Computed values

compound & space group & system & method & remark & calculated energy gap [eV] & experimental value \\
\hline
Zr2SnPt & C2/m, No. 12 & 2/2 superlattice & r2SCAN meta-GGA & - & 0.00 & - \\
FeIr2Co & P4/mmm & - & HSE06 hybrid DFT & - & 0.00 & - \\
Na4SiGeO6 & Cm, No. 8 & 2/2 superlattice & HSE06 hybrid DFT & - & 5.13 & - \\
Mg2Pt2AlGa & P-3m1, No. 164 & 2/2 superlattice & HSE06 hybrid DFT & - & 0.00 & - \\
Hf2NiCu3AlGa & P3m1 & 3 + 3 superlattice & DFT (PBEsol) & - & 0.00 & - \\
Pb2Sn2TeSSe2 & Cm, No. 8 & 1/1 superlattice & r2SCAN+rVV10 & - & 0.73 & - \\
ZnSiSbAs & Pc, No. 7 & 2/2 superlattice & M06-2X & - & 3.41 & - \\
BaEuZn4Si3Ge & Cm, No. 8 & 2/2 superlattice & HSE06 hybrid DFT & - & 0.00 & - \\
CaIrO3-type magnesium metagermanate & - & - & mBJ & - & 4.78 & MgGeO3 (Pbca): optical gap = 5.68 eV (polycrystal, 295 K, diffuse reflectance) \\
rutile ruthenium dioxide & - & - & HSE06 hybrid DFT & - & 0.00 & band gap = 0 eV (a metal, no gap) \\
Fe3AlSi2 & P4/mmm, No. 123 & - & TASK & - & 0.00 & - \\
MnFeCoGa & Pmm2, No. 25 & 2/2 superlattice & DFT (PBEsol) & doubtful & 0.00 & - \\